In the lab, unstrained Fe3Ga (Fm-3m) shows an ordered moment of 1.7 μB (for Fe). With PBEsol, we obtain for D03 Fe3Ga (on the lattice of Fe3Si) a density of states N(E) averaged over approximately EF ± 0.2 eV of 0.810 states/eV per atom, a Fermi velocity averaged over the Fermi surface of 2.500 10⁵ m/s, a spin polarization near the Fermi level of -24.00 % and a largest local magnetic moment (spin contribution) of 2.315 Bohr magnetons.
Calculations on Sc2OSeTe [P1] with PBE (remark: doubtful: it includes the strain energy of another functional's geometry) yield an E_form of -1.9 eV atom⁻¹.
Calculations on trigonal SnSi4C5 [No. 156] (-0.8% biaxial strain in the (0001) plane) with GFN1-xTB (tight binding) yield a lowest optical phonon frequency at Γ (imaginary shown as negative) of 88.48 1/cm.
Calculations on orthorhombic TaWMo2As4 [No. 25] (on the lattice of TaWMo2P4) with r²SCAN yield a theoretical band gap of 0.0 eV.
Calculations on tetragonal Pd2GeSi2 [No. 139] with PBEsol yield a density of states N(E) averaged over approximately EF ± 0.2 eV of 0.321 states/eV per atom.
Calculations on NaMgF3 [Pnma] (+1.5% uniaxial strain along [100]) with PBE+D3 yield an E_strained − E_unstrained of 0.918 meV/atom and a uniaxial stress σ (positive in tension) of 1.581 GPa.
With PBE, we obtain for orthorhombic HfWNbN3 [No. 44] (at 16 GPa) a theoretical band gap of 0.0 eV.
With MACE-MPA-0 (machine-learned potential), we obtain for tetragonal Ba2PbSn3O9 [No. 123] (+3% uniaxial strain along [100], other dimensions held) an E_strained − E_unstrained of 8.872 meV/atom and a uniaxial stress σ (positive in tension) of 6.217 GPa.